W2Mo4C5Si in No. 156; hybrid DFT (HSE06); calculated E_g: 0.00 eV
WSeCl4 in P-1; HSE06+D3(BJ); bulk elastic modulus: 12 GPa
MgS2 in No. 205; hybrid DFT (HSE06); calculated E_g: 3.67 eV
Hf5S3Se5Te2 in No. 156; SOGGA; DOS near E_F (about ±0.4 eV): 0.215 states/eV per atom
CdAl2Se3Te in No. 1; DFT (r2SCAN); formation energy per atom: -0.87 eV per atom
TaW5 in No. 65; DFT (r2SCAN); atomic volume: 16.2 Å³ per atom
HfZrAu2Al2 in Amm2; r²SCAN+D3(BJ); atomic volume: 18.2 Å³ per atom
ZrCoNi4 in No. 216, at p = 2.5 GPa; hybrid DFT (HSE06); calculated E_g: 0.00 eV
PbSiP2 in No. 122; DFT (PBEsol); atomic volume: 21.8 Å³ per atom
AgSbAsF12 in No. 1; rVV10; atomic volume: 14.0 Å³ per atom
MoGe in No. 63; DFT (LDA); DOS near E_F (about ±0.2 eV): 0.597 states/eV per atom; Fermi velocity averaged over the Fermi surface: 3.590 10⁵ m/s
1T-NbSe2, at p = 2 GPa; GFN1-xTB (tight binding); DOS near E_F (about ±0.2 eV): 1.168 states/eV per atom; Fermi velocity averaged over the Fermi surface: 2.202 10⁵ m/s
Ni2CuSn in No. 139, (001) in-plane biaxial strain of +2%, no out-of-plane cell relaxation; hybrid DFT (HSE06) (remark: doubtful: it relaxed to a cell whose proportions differ from the given one's by over 8%); lowest zone-centre optic mode frequency (negative when imaginary): 138.7 cm-1
Sc2GaN3 in No. 156; DFT (LDA); atomic volume: 13.0 Å³ per atom
L21 Co2FeSi; SevenNet-0 (machine-learned potential); formation energy per atom: -0.40 eV per atom; vs experimental value: formation enthalpy = -154 kJ/mol (powder, 298 K, high-temperature direct synthesis calorimetry)
Rb3TeF in No. 221, biaxially strained by +1% in the (001) plane; DFT (r2SCAN) (remark: without LO-TO splitting); highest phonon wavenumber at q = 0 (without LO–TO splitting): 195 cm-1
PtNiAl2 in No. 225; r²SCAN+rVV10; formation energy per atom: -0.86 eV per atom
Zn2HfO4 in No. 12; mBEEF (remark: doubtful: it includes the strain energy of another functional's geometry); formation energy per atom: -2.51 eV per atom
Ga2AlN2As in No. 156, at p = 6 GPa; SG4; atomic volume: 13.6 Å³ per atom
WRuN in C2/m; DFT (r2SCAN); atomic volume: 11.5 Å³ per atom
Ga2SeTe2 in No. 44, biaxially strained by +3% in the (001) plane; MACE-MPA-0 (machine-learned potential); elastic strain energy: 8.922 meV/atom; average of the two in-plane principal stresses (tension taken as positive): 1.495 GPa
Mg3Zn2S5 in No. 160; r²SCAN+D3(BJ)-ATM; calculated E_g: 3.06 eV
Nb3Ru in C2/m; DFT (LDA); atomic volume: 16.0 Å³ per atom
Cu2ScInS3Te in No. 1; r²SCAN+SOC; m_h* (harmonic average over directions): 0.539 mₑ
Pb2Ge3 in No. 160, keeping the Sn2Ge3 lattice; DFT (r2SCAN); avg. NN distance r_NN: 2.549 Å; mean Pb-site bond distance (CN = 4): 2.675 Å
tetragonal double perovskite Sr2CdWO6 in No. 87, at p = 6 GPa; DFT (r2SCAN) (remark: without LO-TO splitting); highest phonon wavenumber at q = 0 (without LO–TO splitting): 870 cm-1; vs experimental value: Sr2CdWO6 (P21/c) at ambient pressure: highest zone-centre phonon = 824 cm⁻¹ (powder, Raman)
Zr2CrFe3 in R-3m; SevenNet-0 (machine-learned potential) (remark: not the ground state); Hill shear modulus: 44.92 GPa; Hill-averaged Young's modulus: 121.3 GPa; elastic stiffness constant C11: 213.3 GPa; elastic stiffness constant C12: 118.5 GPa; elastic stiffness constant C13: 96.75 GPa; elastic stiffness constant C33: 178.1 GPa
SrLuZn2Ga2 in P-3m1; DFT (PBEsol); electrical resistivity at 300 K: 22.6 μΩ·cm
Nb4N4SO3 in No. 1; GW (G₀W₀@r²SCAN); calculated E_g: 1.81 eV
Lu2Pt2Ga in C2/m; DFT (PBEsol); calculated E_g: 0.00 eV
InAl2N3 in No. 44, biaxially strained by +0.5% in the (010) plane; PET-MAD-S 1.6 (machine-learned potential); atomic volume: 12.0 Å³ per atom
Ba4BiAsO8 in No. 65, keeping the Ba4BiSbO8 lattice; DFT (PBEsol); lowest zone-centre optic mode frequency (negative when imaginary): -84.30 cm-1; direction-averaged optical dielectric constant: 5.203; directionally averaged long-wavelength refractive index: 2.281